Computed values

At the r2SCAN meta-GGA level, Cd1 Cs4 Mg1 Sn2 [C2/m, #12] shows an energy of formation of -0.28 eV per atom.
At the r2SCAN meta-GGA level, Ag4 Al5 Ni1 [P3m1, #156] shows an energy of formation of -0.09 eV per atom.
According to MACE-MPA-0 (machine-learned potential), Al2 Ga2 N5 Sc1 [C2, #5] has an energy of formation of -1.07 eV per atom.
According to PET-OMat-S (machine-learned potential), C4 N8 Si1 Sn1 [P-43m, #215] has an energy of formation of -0.01 eV per atom.
According to GGA-PBEsol, Co3 Ni4 Pt3 [P3m1, #156] has an energy of formation of 0.06 eV per atom.
According to GGA-PBEsol, Ge3 Hf1 Ru4 [Pmmm, #47] has an energy of formation of -0.43 eV per atom.
According to r²SCAN+rVV10, Mo2 Pt1 Se2 Te4 [P-6m2, #187] has an energy of formation of -0.17 eV per atom.
According to PET-MAD-S 1.6+D3(BJ) (machine-learned potential), C5H5ClIN [P21/m, #11] has an energy of formation of -0.14 eV per atom.
According to GGA-PBEsol, MgTi2C [R-3m] has an energy of formation of -0.53 eV per atom.
According to r2SCAN meta-GGA, Ag2 Ba1 Mg1 O8 V2 [P-3, #147] has an energy of formation of -2.39 eV per atom.
At the PET-MAD-S 1.6 (machine-learned potential) level, Cd1 Pb2 S4 Sn1 [I4/mmm, #139] shows an energy of formation of -0.62 eV per atom.
According to r2SCAN meta-GGA, Fe1 Ni1 Ti1 Zn1 [F-43m, #216] has an energy of formation of -0.19 eV per atom.
According to HSE06 hybrid DFT, CaCd [Pnma] has an energy of formation of -0.30 eV per atom.
At the GGA-PBEsol level, Mn3 Ni1 Pt4 [Cmmm, #65] shows an energy of formation of -0.33 eV per atom.
At the r²SCAN+D3(BJ) level, C14H14N4Se6 [P-1, #2] shows an energy of formation of 0.04 eV per atom.
According to TPSS, Pd2SbTe3 [P-3m1] (remark: doubtful: it includes the strain energy of another functional's geometry) has an energy of formation of -0.28 eV per atom.
According to MACE-MPA-0 (machine-learned potential), Ir1 La2 Ni1 Ru2 [C2/m, #12] has an energy of formation of -0.37 eV per atom.
According to vdW-DF2, Al5 Co1 Pd1 Sr1 [Imm2, #44] (remark: doubtful: it includes the strain energy of another functional's geometry) has an energy of formation of -0.53 eV per atom.
At the AM05 level, A15 Zr3Sn shows an energy of formation of -0.42 eV per atom.
At the SevenNet-0 (machine-learned potential) level, Mn1 Si1 Zn1 [P4/nmm, #129] (remark: not the ground state) shows an energy of formation of -0.10 eV per atom.
According to optB88-vdW, Nb1 O2 [P63/mmc, #194] (remark: doubtful: it includes the strain energy of another functional's geometry) has an energy of formation of -2.52 eV per atom. Measurements on Nb1 O2 (I41/a) find a formation enthalpy of -796 kJ/mol (298 K, thermochemical tables).
According to BLYP, YSe [P63mc] (remark: doubtful: it relaxed to a cell whose proportions differ from the given one's by over 8%) has an energy of formation of -1.41 eV per atom.
At the r2SCAN meta-GGA level, Ge1 Nb1 O8 Si2 [Pm, #6] shows an energy of formation of -2.58 eV per atom.
According to GGA-PBEsol, Co2 Ge3 W1 [P-4m2, #115] has an energy of formation of -0.19 eV per atom.
At the PET-OMat-S (machine-learned potential) level, In4 N1 P2 Sb1 [P3m1, #156] shows an energy of formation of 0.04 eV per atom.
At the HSE06 hybrid DFT level, Au3 Pd1 Zr2 [P4mm, #99] (remark: doubtful: it includes the strain energy of another functional's geometry) shows an energy of formation of -0.76 eV per atom.
At the SOGGA level, Mo3 Ru2 V4 [P-3m1, #164] shows an energy of formation of -0.20 eV per atom.
According to MS0, NbMo3S2Se6 [P-6m2] (remark: doubtful: it includes the strain energy of another functional's geometry) has an energy of formation of -0.71 eV per atom.
According to mBEEF, La5 O12 V2 [C2/m, #12] (FM state) (remark: doubtful: it includes the strain energy of another functional's geometry) has an energy of formation of -3.48 eV per atom.
At the PET-OMat-S (machine-learned potential) level, C1 Nb3 [Cmcm, #63] shows an energy of formation of -0.10 eV per atom.
According to HSE06 hybrid DFT, Br4 Cs2 F2 Pb1 [C2/m, #12] has an energy of formation of -1.66 eV per atom.
At the r²SCAN+D3(BJ) level, SiSeS [Pccm] shows an energy of formation of -0.65 eV per atom.